According to DFT (PBE), TiO2-II in Pbcn has a calculated smallest valence-to-conduction band separation at the same k-point of 2.67 eV. As measured, TiO2 (anatase, I41/amd) has a smallest direct gap of 3.98 eV (experiment quoted from earlier work). According to r2SCAN meta-GGA, Np2Ni13Rh8B6 in Fm-3m has a mean atomic volume of 11.4 Å³/atom. At the r²SCAN+U level, Ba2MnOF5 in Cmmm (remark: the magnetic order is undecided) shows a maximum on-site magnetic moment of 3.30 μB, a magnetisation μ_0M of 0.35 T and a ferromagnetic stabilization energy relative to the lowest competing magnetic order of 0.0 meV per magnetic atom. At the r2SCAN meta-GGA level, TlCo4S4 in I4/m shows a density of 5.57 g/cc, a ΔE vs. competing phases of 105 meV per atom, a cohesion energy of 4.01 eV per atom and a total density of states (TDOS) at E_F of 0.18 per eV per atom. According to DFT (PBE), Ga2(HPO3)3 in Pm has a density of 2.11 g/cc, a ΔE vs. competing phases of 57 meV per atom and a cohesion energy of 4.60 eV per atom. At the r2SCAN meta-GGA level, Ba2ZrO3F2 in P4/nmm shows a net spin moment of 0.00 μB per atom. According to r²SCANh, Si2SeS3 in C2 has a calculated smallest valence-to-conduction band separation at the same k-point of 3.96 eV, a density of 2.75 g/cc and a ΔE vs. competing phases of 26 meV per atom. At the r2SCAN meta-GGA level, EuAlHO2 in P4/mmm shows a density of 6.72 g/cc, a ΔE vs. competing phases of 84 meV per atom, a cohesion energy of 5.18 eV per atom and a total density of states (TDOS) at E_F of 0.02 per eV per atom. According to r2SCAN meta-GGA, U5Ir3C in P63/mcm has a maximum on-site magnetic moment of 2.17 μB, a magnetisation μ_0M of 0.71 T, a magnitude of the spin polarization at the Fermi level of 45 % and a ferromagnetic stabilization energy relative to the lowest competing magnetic order of 16 meV per magnetic atom. At the r2SCAN meta-GGA level, BaFeAsH in P4/nmm shows a density of 5.42 g/cc and a cohesion energy of 3.66 eV per atom. At the DFT (PBE) level, UH2(BH4) in P-3m1 shows a net spin moment of 0.38 μB per atom. At the r2SCAN meta-GGA level, Na2ZnH4 in P21/m shows a compression modulus of 18 GPa. At the DFT (PBE) level, Mn5B2P in I4/mcm shows a mean atomic volume of 9.7 Å³/atom. At the r2SCAN meta-GGA level, YPdAs in P-62m shows a mean atomic volume of 19.3 Å³/atom. According to DFT (PBE), Ba2NiRhO6 in Fm-3m has a density of 6.76 g/cc, a ΔE vs. competing phases of 141 meV per atom, a cohesion energy of 4.83 eV per atom and a total density of states (TDOS) at E_F of 0.22 per eV per atom. According to r²SCAN+U+rVV10, barium chromate(V) (Ba3Cr2O8) in C2 has a maximum on-site magnetic moment of 0.77 μB, a magnetisation μ_0M of 0.12 T and a ferromagnetic stabilization energy relative to the lowest competing magnetic order of 1 meV per magnetic atom. According to HSE06 hybrid DFT, K3Cu2O4 in Cmcm has a heat of formation of -1.04 eV per atom. At the HSE06 hybrid DFT level, La3Ac3Sb2Se6 in R3 shows a calculated smallest valence-to-conduction band separation at the same k-point of 1.15 eV. According to r2SCAN meta-GGA, NaMn2CuAs2 in Amm2 has a transport spin polarization for the optimal current direction of 0.0 %, a largest altermagnetic splitting between spin-up and spin-down bands of 0.00 eV and an average altermagnetic spin splitting of 0.000 eV. According to r²SCAN+rVV10, CsPdF6 in R-3 has a mean atomic volume of 16.1 Å³/atom. At the HSE06 hybrid DFT level, Y2NI2F in Pccm shows a calculated energy gap of 4.01 eV. According to a study of an altermagnet's splitting in HSE06 (with r²SCAN+rVV10's k-mesh correction), alpha-PbO2-type manganese(II) fluoride (remark: from a coarse k-mesh) has a HSE06-calculated average altermagnetic (AM) splitting of opposite-spin bands of 0.030 eV. At the r2SCAN meta-GGA level, Mn3Ru3BAs2 in P-62m shows a maximum on-site magnetic moment of 3.29 μB, a magnetisation μ_0M of 0.00 T, a magnitude of the spin polarization at the Fermi level of 0.0 % and a ferromagnetic stabilization energy relative to the lowest competing magnetic order of -10 meV per magnetic atom. At the r2SCAN meta-GGA level, KAgS in Cmcm shows a heat of formation of -0.80 eV per atom.